Simulation summary

Calculations on LiBaB9O15 in R-3c with LDA yield an enthalpy of formation of -2.8 eV/atom.
Calculations on monoclinic copper germanium sulphide with optB88-vdW yield an atomic volume of 19 Å³/atom.
With r2SCAN, we obtain for Na$_2$SO$_3$ (disodium sulfite) in P$\bar{3}$ a unit-cell edge length a of 5.440 Å and a unit-cell parameter c of 6.029 Å. In experiments on Na2SO3 (P-3), a = 5.451, c = 6.152 Å (hexagonal).
With optB86b-vdW, we obtain for cadmoindite (cadmium thioindate) an enthalpy of formation of -0.7 eV/atom.
Calculations on hausmannite (manganomanganic oxide) with r²SCANh yield an enthalpy of formation of -2.1 eV/atom. When it is measured, the formation enthalpy is -1387.8 kJ/mol (298 K).
Calculations on BaHgS$_2$ in Pmc2$_1$ (at the r2SCAN+rVV10 geometry) with DD-RSH-CAM with spin-orbit coupling yield a computed E$_g$ of 2.4 eV.
With rev-vdW-DF2, we obtain for D022 tantalum trialuminide a unit-cell edge length a of 3.845 Å and a unit-cell parameter c of 8.541 Å. In the lab, it shows a = 3.842, c = 8.553 Å (diffraction).
With PBEsol, we obtain for hexagonal lutetium manganite in P6$_3$cm a m$_{spin}$(Mn) of 2.99 Bohr magnetons. Measurements on it find an ordered moment of 3.3 μB (for Mn, 10 K, neutron powder diffraction).
With r²SCAN+rVV10, we obtain for chalcopyrite AgFeSe$_2$ an atomic volume of 24 Å³/atom.
With r²SCAN+rVV10, we obtain for rocksalt calcium monotelluride in Fm$\bar{3}$m an enthalpy of formation of -1.9 eV/atom. Experiment gives it a formation enthalpy of -63 kcal/mol.
With HSE06, corrected for spin-orbit coupling, we obtain for pyrite-type osmium(IV) sulfide in Pa$\bar{3}$ a computed E$_g$ of 1.0 eV. In the lab, OsS2 (Pa-3) shows an optical gap of 2.0 eV (pyrite, polycrystal).
With BEEF-vdW, we obtain for B2 LaMg in Pm-3m an atomic volume of 32 Å³/atom. In experiments on it, the volume is 31.29 Å³/atom (diffraction).
With optB88-vdW, we obtain for CuV$_2$S$_4$ in Fd$\bar{3}$m an enthalpy of formation of -0.9 eV/atom.
With rVV10, we obtain for rock-salt CsH in Fm-3m a G$_{iso}$ of 7.63 GPa, an orientation-averaged Young's modulus of 18.8 GPa, a polycrystalline Poisson's ratio ν of 0.230, an elastic stiffness coefficient c$_{11}$ of 30.0 GPa, an elastic stiffness coefficient c$_{12}$ of 2.4 GPa and an elastic stiffness coefficient c$_{13}$ of 2.4 GPa.
Calculations on half-Heusler lithium zinc phosphide (r2SCAN-optimized structure) with r²SCAN with spin-orbit coupling yield a computed E$_g$ of 1.6 eV. Experimentally, LiZnP (F-43m) has a band gap of 2.04 eV (half-Heusler).
Calculations on åkermanite (dicalcium magnesium disilicate) with BLYP yield an elastic stiffness coefficient c$_{33}$ of 139 GPa, an elastic stiffness coefficient c$_{44}$ of 15.2 GPa and an elastic stiffness coefficient c$_{66}$ of 59.9 GPa. As measured, Ca2MgSi2O7 (P-421m) has a C33 of 151 GPa (295 K, piezoelectric resonance), a C44 of 30 GPa (295 K, piezoelectric resonance) and a C66 of 54 GPa (295 K, piezoelectric resonance).